{"compound": "ditungsten nitride", "space_group": "Pmmn, #59", "method": "DFT (PBEsol)", "electron-phonon coupling strength λ": 0.443, "electronic MFP λe (T = 300 K) [nm]": 5.795}
{"compound": "niobium monoxide", "space_group": "Pm-3m, #221", "system": "at 2.5 GPa", "method": "DFT (r2SCAN)", "electron-phonon coupling strength λ": 0.511, "electronic MFP λe (T = 300 K) [nm]": 8.426}
{"compound": "VW", "space_group": "Amm2, #38", "method": "DFT (r2SCAN)", "electron-phonon coupling strength λ": 0.547, "electronic MFP λe (T = 300 K) [nm]": 6.240}
{"compound": "CoPdSi₂", "space_group": "Pmc2₁, #26", "system": "on the lattice of IrPdSi2", "method": "DFT (r2SCAN)", "electron-phonon coupling strength λ": 0.344, "electronic MFP λe (T = 300 K) [nm]": 6.739}
{"compound": "ruthenium monosilicide", "space_group": "P2₁/c, #14", "method": "DFT (r2SCAN)", "electron-phonon coupling strength λ": 0.432, "electronic MFP λe (T = 300 K) [nm]": 3.997}
{"compound": "LaCuGa", "space_group": "Imm2, #44", "system": "on the lattice of LaPdGa", "method": "DFT (PBEsol)", "electron-phonon coupling strength λ": 0.389, "electronic MFP λe (T = 300 K) [nm]": 4.247}
{"compound": "VWMoSi₆", "space_group": "Fmm2, #42", "method": "DFT (r2SCAN)", "electron-phonon coupling strength λ": 0.211, "electronic MFP λe (T = 300 K) [nm]": 10.27}
{"compound": "Mo2C", "space_group": "Pnnm", "system": "on the lattice of Nb2C", "experiment": "unstrained Mo2C (Pbcn): electron–phonon coupling constant = 0.51 (polycrystal, by McMillan's formula, inverted McMillan formula)", "method": "DFT (PBEsol)", "electron-phonon coupling strength λ": 0.788, "electronic MFP λe (T = 300 K) [nm]": 2.827}